compound & symmetry & functional & V/N [Å^3/atom] & observed \\
\hline
Cs2WO(O2)F4 & Cmc21 & r²SCAN+rVV10 & 19 & - \\
TlGeTa2Te2 & P63/mmc & r²SCAN+rVV10 & 25 & - \\
PaFrO₃ & Pm-3m & r²SCAN & 18 & - \\
ordered In₀.₅Al₀.₅O & R-3m & r²SCANh & 12 & - \\
Ca3CdZnAs2Se2 & R3m & r²SCAN & 24 & - \\
IrZr & Pnma & PBEsol & 18 & IrZr (Pm-3m): volume = 18.26 Å³/atom (diffraction) \\
Ta4GaC3 & P63/mmc & r²SCAN & 13 & - \\
CsBiO2 & C2/c & r²SCAN & 25 & - \\
Y₂RbAsTe₂ & P-3m1 & r²SCAN+rVV10 & 32 & - \\
SnZrBa₂O₆ & P4/mmm & HSE06 & 14 & - \\
TiNb3S6 & P6322 & r²SCAN+rVV10 & 18 & - \\
In₄Ni₆CsSb₄ & P6/mmm & r²SCAN+rVV10 & 22 & - \\
Mg2Pt3O8 & R-3m & r²SCAN & 12 & - \\
BiOs₂Hf₃ & P4/mmm & r²SCAN & 20 & - \\
Ni23Ge6Se4 & C222 & r²SCAN+rVV10 & 12 & - \\
Zr₄Sr₂₃LiO₃₂ & Cm & PBE0 & 17 & - \\
ordered Sr₀.₂₅Ca₀.₇₅O & Cmmm & r²SCAN & 15 & - \\
WO₃ & Cc & r²SCAN & 17 & WO3 (P21/c): volume = 13.22 Å³/atom (diffraction) \\
PbZr2N2 & P4/nmm & r²SCAN & 16 & - \\
Tl2O & Immm & r²SCAN & 28 & Tl2O (R-3m): volume = 22.51 Å³/atom (diffraction) \\
Pb₃PtNi & Pnma & PBEsol & 22 & - \\
Ga₂Zn₂CaBaO₇ & Pna2₁ & r²SCAN & 14 & - \\
Ru₂SrBaRa₂O₉ & P6₃/mmc & r²SCAN & 16 & - \\
Ca2MgN2 & Cmc21 & r²SCAN & 15 & - \\